Cd2Zn6S6TeSe (space group Pm) was studied in GGA-PBEsol, where its mean atomic volume equals 22 Å3/atom.
Within PET-OMat-S (machine-learned potential), the (100) surface plane of BVS4 (space group I-4) (10.1-Å-thick slab) is found to have a surface energy σ of 0.2 J/m².
Within r2SCAN meta-GGA, a neutral O vacancy (site 2 of 4) in ordered Hf0.25Zr0.25Ti0.5O2 (space group P2) (cell size N_atoms = 24) is found to have a largest displacement magnitude among host-lattice atoms of 0.146 Å.
A Se substitutional on S in zinc-blende ZnS (space group F-43m) (1 in every 16 substituted) was studied in HSE06@PBE, where its calculated max. energy gap near EF equals 3.308 eV and its calculated HOMO-LUMO energy gap ΔEHL equals 3.308 eV. Experiment gives undoped ZnS (zincblende, F-43m) a band gap of 3.8 eV (direct).
Within MACE-MPA-0 (machine-learned potential), CeSn3 (space group Pm-3m) is found to have a mean atomic volume of 26 Å3/atom. Experimentally, it has a volume of 26.14 Å³/atom (diffraction).
Within HSE06 hybrid DFT, the (0001) surface plane of beta-tin nitride (5.2-Å-thick slab) is found to have a calculated VBM–CBM gap of 0.9 eV. Experimentally, bulk Sn3N4 (γ, spinel, Fd-3m) has a band gap of 1.55 eV.
InAl4BN6 (space group Cm) was studied in GGA-PBEsol, where its mean atomic volume equals 10 Å3/atom.
A sheet of ZrSn2SeS5 was studied in GGA-PBE (remark: doubtful), where its electron affinity equals 5.5 eV.
BaCuGaP2 (space group I-4m2) was studied in GGA-PBE (remark: doubtful), where its N(E) within ~0.4 eV of EF equals 0.128 states/eV per atom.
The (11-20) surface plane of K4ZnAs2 (space group R-3m) (14.2-Å-thick slab) was studied in RPBE (remark: doubtful: it includes the strain energy of another functional's geometry), where its surface energy σ equals 0.3 J/m².
The (001) surface plane of FeMoSi2 (space group P21) (9.4-Å-thick slab) was studied in r2SCAN meta-GGA, where its net spin moment equals 0.6 μ_B/atom.
Within PBE+D3(BJ), a neutral Ta vacancy (site 1 of 3) in Ta3MoSe8 (space group P1) (cell size N_atoms = 24) is found to have an average displacement of first-nearest-neighbor atoms away from the defect site of 0.010 Å and a largest displacement magnitude among host-lattice atoms of 0.105 Å.
Within r2SCAN meta-GGA, ScGaO3 (space group R3c) (remark: doubtful: it includes the strain energy of another functional's geometry) is found to have an E_f of -2.9 eV per atom.
Within r2SCAN meta-GGA, a neutral Ti vacancy in HfTi2C3 (space group P-3m1) (cell size N_atoms = 24) is found to have a N(E) within ~0.4 eV of EF of 0.268 states/eV per atom.
Within GGA-PBE, the (10-10) surface of 1T-LiTiS2 (space group P-3m1) (5.9 Å film) is found to have an electron work function of 4.7 eV.
Within GGA-PBE, Sr (space group Im-3m) is found to have a mean atomic volume of 54 Å3/atom. In the lab, Sr (Fm-3m) shows a volume of 56.32 Å³/atom (diffraction).
Within DFT-LDA, a 2D sheet of SnSb2Te4 (space group R-3m) (1 ML) is found to have an ionization potential of 5.0 eV.
The (0001) surface plane of ruthenium (Ru) (10.7-Å-thick slab) was studied in GGA-PBEsol (remark: doubtful: it includes the strain energy of another functional's geometry), where its surface energy σ equals 3.1 J/m².
In2AlN2P (space group Cm) was studied in SevenNet-0+D3(BJ) (machine-learned potential), where its modulus of rigidity (Hill average) equals 28.20 GPa, its isotropic Young's modulus in the Voigt–Reuss–Hill (VRH) scheme equals 76.99 GPa, its Poisson's ratio (Hill) equals 0.365, its empirically estimated Vickers hardness equals 4.258 GPa, its aggregate compressional wave velocity VP equals 5.072 km/s and its transverse elastic wave velocity in the polycrystal equals 2.338 km/s.
Within GGA-PBEsol, the (100) surface plane of Ti3MoN2 (space group Imm2) (6.2-Å-thick slab) is found to have a surface energy σ of 2.1 J/m².
Within GGA-PBEsol, In4AlAs2Sb3 (space group Cm) is found to have a lattice parameter a of 7.683 Å, a b of 4.436 Å and a unit-cell parameter c of 18.32 Å.
Within GGA-PBE, the (010) surface plane of HfWO4 (space group Pmmm) (10.3-Å-thick slab) is found to have a N(E) within ~0.2 eV of EF of 0.652 states/eV per atom.
Within DFT-LDA, a vanadium substitutional on Zr in ordered Hf0.5Zr0.5N (space group P-6m2) (1 in every 9 substituted) (remark: doubtful: it includes the strain energy of another functional's geometry) is found to have a substitution energy of 2.3 eV.
Within DFT-LDA, InScO3 (space group C2/m) is found to have a calculated VBM–CBM gap of 2.6 eV.
Within GGA-PBE, the (110) surface of L10 PtZn (space group P4/mmm) (14.2 Å film) is found to have a N(E) within ~0.2 eV of EF of 0.302 states/eV per atom.
Within GGA-PBE, the (11-20) surface plane of In2NP (space group P3m1) (9.5-Å-thick slab) is found to have an ionization potential of 5.0 eV.
Within HSE06 hybrid DFT, a neutral S-on-Se antisite defect in ordered Mg0.5Cd0.5S0.5Se0.5 (space group Pmm2) (cell size N_atoms = 32) is found to have a calculated max. energy gap near EF of 2.697 eV and a calculated HOMO-LUMO energy gap ΔEHL of 2.697 eV.
Within optB88-vdW, the (010) surface plane of ordered In0.75Ga0.25N (space group Cm) (8.6-Å-thick slab) is found to have a calculated Eg^dir of 0.587 eV.
The (001) surface plane of germanium (Ge) (space group P43212) (7.0 Å film with H-terminated surfaces) was studied in r2SCAN meta-GGA, where its electron affinity equals 3.6 eV.
Within WC, Hg3SI (space group Pm-3m) is found to have a mean atomic volume of 29 Å3/atom.
Within r2SCAN meta-GGA, the (001) surface plane of ε-iron monosilicide (space group P213) (4.4-Å-thick slab) (remark: doubtful) is found to have an electron work function of 4.7 eV.
The (100) surface plane of LiBiSeTe (space group Pmn21) (6.7-Å-thick slab) was studied in r2SCAN meta-GGA, where its electron affinity equals 4.3 eV.